Computed values

compound & space group & system & theory & remark & result & expt. \\
\hline
CuIrGa2 & Fm-3m & - & PET-OMAD-S (machine-learned potential) & - & formation energy -0.20 eV atom⁻¹ & - \\
Na$_2$ZnSnSeS$_3$ & Cm & - & LDA & - & theoretical VBM–CBM gap 0.82 eV & - \\
PbZnSeTe & R3m & - & PBEsol+D3(BJ) & - & volume per atom 32.8 A^3/atom & - \\
Zr-Sn compound Zr$_2$Sn & I4/mcm & - & HISS & without LO-TO splitting & top zone-centre optical mode 261 cm-1 & - \\
BaRhAsO6 & P312 & on the lattice of BaRhSbO6 & r2SCAN & without LO-TO splitting & top zone-centre optical mode 669 cm-1 & - \\
Y3AsTe2 & P-3m1 & - & TM & - & density of states within about 0.2 eV of the Fermi energy 0.451 states/eV per atom & - \\
strontium orthoplumbate & Pbam & - & r2SCAN & - & formation energy -2.28 eV atom⁻¹ & formation enthalpy -1565 kJ/mol (powder, 298.15 K, isoperibol solution calorimetry in 6M HCl) \\
Cs$_2$Mg$_2$PSb & P4mm & - & PBEsol & - & θ$_D$ from the mean sound velocity 202.3 K & - \\
Ag$_4$C$_2$S$_5$O & P1 & - & LDA & doubtful: it includes the strain energy of another functional's geometry & energy relative to the composition-weighted average of Ag$_2$CO$_3$ and Ag$_2$CS$_3$ in their P21/m forms 5.734 meV/atom & - \\
cesium nickel fluoride (Cs$_2$NiF$_5$) & P4/mmm & - & HISS & - & longitudinal sound speed in the polycrystalline material 3.252 km s⁻¹; speed of sound (shear waves, polycrystal) 1.851 km s⁻¹; θ$_D$ from the mean sound velocity 221.9 K & - \\
B6N2P2SbAs & P1 & - & HSE06 & - & theoretical VBM–CBM gap 1.41 eV & - \\
H2Sb2ZrO6 & P-3m1 & - & r2SCANh & - & theoretical minimum vertical band gap 4.712 eV & - \\